SiO2 (space group Cc), (010) surface, 13.2 Å film; DFT-PBEsol; calculated minimum direct band gap: 1.671 eV; vs observed: bulk SiO2 (P42/mnm): optical gap 8.75 eV (single crystal, 290 K, optical absorption threshold)
rutile GeO2, (100) facet, 11.2 Å thick film; DFT-PBE; calculated minimum direct band gap: 1.749 eV; vs observed: bulk GeO2 (rutile, P42/mnm): band gap 4.68 eV (10 K, optical absorption)
1T-SnS2, atomically thin sheet, 4-layer stack; DFT (LDA); calculated minimum direct band gap: 1.588 eV; vs observed: bulk SnS2 (CdI2 type, P-3m1): smallest direct gap 2.88 eV (single crystal, forbidden direct transitions, optical absorption)
RbInTe2 (space group I4/mcm); HSE06@PBE; calculated minimum direct band gap: 2.113 eV